Calculated properties

## baddeleyite (O$_{2}$Zr), at 4 GPa
HSE06@PBE results
theoretical direct band gap: 5.784 eV
lab value: O2Zr (monoclinic, P21/c) at ambient pressure: smallest direct gap 5.3 eV (electron energy loss spectroscopy)

## tetragonal K$_{2}$NbO$_{6}$Ta (P4/mmm, no. 123), +3.6% shear strain between [001] and [100]
PBEsol0 results
theoretical direct band gap: 3.981 eV

## rhombohedral ordered Sn$_{0.75}$Ge$_{0.25}$Te (R3m, no. 160), +1.2% biaxial strain in the (10-10) plane
PBE0 results
theoretical direct band gap: 0.883 eV

## BaSrHf2O6 (P4/mmm), +1.6% uniaxial strain along [100], other dimensions held
GLLB-SC results
theoretical direct band gap: 6.840 eV

## Sn2HfS5Se (P3m1)
GW (G0W0@PBE) results
theoretical direct band gap: 1.938 eV

## SrZrO3 (P4mm), at 6 GPa
DFT (PBEsol) results
theoretical direct band gap: 3.621 eV

## tetragonal AgCl$_{8}$CuSc$_{2}$ (P-4, no. 81), +4.5% biaxial strain in the (110) plane
DFT (PBE) results
theoretical direct band gap: 2.102 eV

## GeCdZn4O6 (Cm)
hybrid DFT (HSE06) results
theoretical direct band gap: 2.395 eV

## rhombohedral AlCdInO$_{4}$ (R3m, no. 160)
r2SCAN+D3(BJ)-ATM results
theoretical direct band gap: 1.672 eV

## rhombohedral ordered Ge$_{0.2}$Si$_{0.8}$ (R3m, no. 160)
DFT (r2SCAN) results
theoretical direct band gap: 1.608 eV

## chalcopyrite CuGaS2 (I-42d)
r2SCAN0 results
theoretical direct band gap: 2.805 eV
lab value: band gap 2.43 eV (chalcopyrite)

## Ga5AlN6 (R3), -2.4% biaxial strain in the (0001) plane
DFT (r2SCAN) results
theoretical direct band gap: 2.797 eV

## zinc-blende CdTe (F-43m), +1.2% uniaxial strain along [110]
DFT (r2SCAN) results
theoretical direct band gap: 1.114 eV
lab value: unstrained CdTe (F-43m): band gap 1.44 eV (298 K)

## orthorhombic H$_{4}$Zr (Cmcm, no. 63)
DFT (r2SCAN) results
theoretical direct band gap: 2.016 eV

## orthorhombic O$_{2}$Sn (C222$_{1}$, no. 20)
HSE06@PBE results
theoretical direct band gap: 3.723 eV
lab value: O2Sn (tetragonal, P42/mnm): band gap 3.6 eV

## Li2O (Fm-3m), +1% biaxial strain in the (111) plane
DFT (PBE) results
theoretical direct band gap: 4.756 eV